{"formula": "Be4Si2O7(OH)2", "sg": "Cmc2_1", "xc": "DFT-HSE06", "calculated band gap [eV]": 7.94}
{"formula": "Ba2CaWO6", "sg": "I4/m", "xc": "G0W0 with spin-orbit coupling", "calculated band gap [eV]": 4.78, "experimental value": "optical gap 3.6 eV (at room temperature, from the onset of optical absorption)"}
{"formula": "AgBiHgS3", "sg": "Cc", "xc": "DFT-HSE06", "calculated band gap [eV]": 1.85}
{"formula": "Cs6Ge3Br2Cl10", "sg": "Cm", "xc": "DFT-HSE06", "calculated band gap [eV]": 2.34}
{"formula": "Al2SnS4", "sg": "I4", "xc": "DFT-HSE06", "calculated band gap [eV]": 2.74}
{"formula": "Na3BO3", "sg": "P2_1/c", "xc": "DFT-PBEsol", "calculated band gap [eV]": 3.03}
{"formula": "rock-salt SnTe", "sg": "Fm-3m", "case": "treated as non-magnetic", "xc": "DFT-r2SCAN", "calculated band gap [eV]": 0.13, "experimental value": "SnTe (Fm-3m): band gap 0.18 eV"}
{"formula": "BaSe2", "sg": "C2/c", "xc": "DFT-HSE06", "calculated band gap [eV]": 1.64}
{"formula": "CaPdH2", "sg": "P4/mmm", "xc": "DFT-PBEsol", "calculated band gap [eV]": 0.00}
{"formula": "AlPO4", "sg": "Cmcm", "xc": "DFT-HSE06", "calculated band gap [eV]": 7.29, "experimental value": "AlPO4 (phase not stated): optical gap 8.1 eV"}
{"formula": "SrLa4Ti4O15", "sg": "P321", "xc": "DD-RSH-CAM with spin-orbit coupling", "calculated band gap [eV]": 5.20, "experimental value": "SrLa4Ti4O15 (P-3c1): band gap 3.82 eV (powder, diffuse reflectance onset)"}
{"formula": "Sr2NF", "sg": "R-3m", "xc": "DFT-HSE06", "calculated band gap [eV]": 2.66}
{"formula": "ScMg2", "sg": "I4/mmm", "xc": "DFT-r2SCAN", "calculated band gap [eV]": 0.00}
{"formula": "matlockite-type BiOI", "xc": "DFT-HSE06", "calculated band gap [eV]": 2.28, "experimental value": "band gap 1.8 eV"}
{"formula": "CuAuI2", "sg": "C2/m", "xc": "DFT-HSE06", "calculated band gap [eV]": 2.24}
{"formula": "Cr2S2ICl", "sg": "Pmm2", "xc": "DFT-HSE06", "calculated band gap [eV]": 1.40}
{"formula": "K2Pd(CN)4", "sg": "I4_1/amd", "xc": "DFT-HSE06", "calculated band gap [eV]": 5.78}
{"formula": "YOBr", "sg": "P4/nmm", "xc": "DFT-HSE06", "calculated band gap [eV]": 5.60}
{"formula": "KNaTiO3", "sg": "C2/c", "xc": "DFT-HSE06", "calculated band gap [eV]": 5.49}
{"formula": "SrO2", "sg": "I4/mmm", "xc": "DFT-HSE06", "calculated band gap [eV]": 4.68}
{"formula": "InTeCl", "sg": "Pm", "xc": "DFT-HSE06", "calculated band gap [eV]": 2.09}
{"formula": "Na2O2", "sg": "P6_3/mmc", "xc": "DFT-HSE06", "calculated band gap [eV]": 3.95}
{"formula": "SrPtS", "sg": "Cmc2_1", "xc": "DFT-r2SCAN", "calculated band gap [eV]": 1.21}
{"formula": "NaTlPtSe2", "sg": "Cmc2_1", "xc": "DFT-HSE06", "calculated band gap [eV]": 0.89}